{"formula": "K2NaMnO4", "sg": "Fddd", "xc": "HSE", "theoretical E_gap [eV]": 3.85}
{"formula": "tetragonal Ca1 Rh2 Sn2", "sg": "I4/mmm, tetragonal", "xc": "HSE", "theoretical E_gap [eV]": 0.00}
{"formula": "tetragonal ordered HgSe0.5S0.5", "sg": "P-4m2, tetragonal", "xc": "r2SCAN+rVV10", "theoretical E_gap [eV]": 0.00}
{"formula": "monoclinic C14H14N4O4Zn", "sg": "Cc, monoclinic", "xc": "r2SCAN+rVV10", "theoretical E_gap [eV]": 3.49}
{"formula": "Ca2Pd4Sn3", "sg": "Cmce", "xc": "HSE", "theoretical E_gap [eV]": 0.00}
{"formula": "orthorhombic Cl4 Cs2 Mg1", "sg": "Pnma, orthorhombic", "xc": "HSE", "theoretical E_gap [eV]": 6.51}
{"formula": "arsenopyrite-type OsAsS", "xc": "HSE", "theoretical E_gap [eV]": 1.91, "experiment": "band gap 1.3 eV (powder, 300 K, optical)"}
{"formula": "NaLi2Fe(CO3)(PO4)", "sg": "P21", "xc": "HSE", "theoretical E_gap [eV]": 4.22}
{"formula": "monoclinic C12H12N2S2", "sg": "P2_1/c, monoclinic", "xc": "HSE", "theoretical E_gap [eV]": 3.68}
{"formula": "tetragonal Ca1 K2 Sn1 Te4", "sg": "I-42m, tetragonal", "xc": "HSE", "theoretical E_gap [eV]": 1.76}
{"formula": "orthorhombic C1 Ca1 Co2 Ge1", "sg": "Cmcm, orthorhombic", "xc": "HSE", "theoretical E_gap [eV]": 0.00}
{"formula": "trigonal CmCu2P2", "sg": "P-3m1, trigonal", "xc": "r²SCAN", "theoretical E_gap [eV]": 0.00}
{"formula": "rhombohedral Al3 F12 K2 Rb1", "sg": "R-3m, rhombohedral", "xc": "HSE", "theoretical E_gap [eV]": 8.93}
{"formula": "triclinic C12H6F2N2O2", "sg": "P-1, triclinic", "xc": "HSE", "theoretical E_gap [eV]": 3.78}
{"formula": "tetragonal Ba1 Cu1 In6", "sg": "P4/mmm, tetragonal", "xc": "r²SCAN", "theoretical E_gap [eV]": 0.00}
{"formula": "cubic C10 Rb1", "sg": "Im-3, cubic", "xc": "HSE", "theoretical E_gap [eV]": 0.81}